## AgCuS (Cmcm)
HSEsol results
theoretical band gap: 1.14 eV
measured: AgCuS (room-temperature orthorhombic (beta), Cmc21): band gap = 0.9 eV (optical diffuse reflectance)

## Nb5Sr2O9 (P4/mmm, #123), (001) face, another cut
r²SCAN results
surface energy: 1.30 J/m²

## BaLiB3S6 (Cc, #9)
the study of doping limits (r²SCAN, against HSE06's band edges) results
n-type doping limit below the conduction-band bottom: 1.16 eV
p-type doping limit above the valence-band top: 1.18 eV
lower doping limit: 1.16 eV

## FeB-type HfSi (Pnma, #62), dilute Al impurity
r²SCAN results
heat of solution of Al on Si's site: -0.27 eV
heat of solution of Al on Si's site at saturation: 0.11 eV
change of volume by one atom of Al on Si's site: 3.9 Å³

## ordered CuZn2AlTe0.125S3.875 (Cm, #8)
B3LYP results
theoretical band gap with spin-orbit coupling: 2.93 eV
density: 3.69 g/cm³
energy above competing phases: 11 meV/atom

## MgSc32Sb31 (Im-3m, #229)
r²SCAN results
volume: 23.7 Å³ per atom

## ordered Hf0.75Ti0.25C (Pm-3m, #221), (100) face
RPBE results
remark: on the HfC side of (100), next to C and Hf, at a higher saddle than the lowest, with the bond at 1.29 Å
transition-state energy for splitting N2 in RPBE: 2.29 eV

## Cd3Sc (P6_3/mmc, #194), (21-30) face
r²SCAN+rVV10 results
work function: 4.20 eV

## Sn7Sc3 (Cmmm, #65)
r²SCAN results
shear modulus: 28 GPa
Young's modulus: 74 GPa

## AlZr6N (R-3, #148)
r²SCAN results
net moment: 0.00 μB per atom

## SrIr2Ge2 (I4/mmm), (001) surface
r²SCAN results
surface energy: 0.95 J/m²

## InRb2Ge4As7 (Pmn2_1, #31)
r²SCAN+rVV10 results
bulk modulus: 32 GPa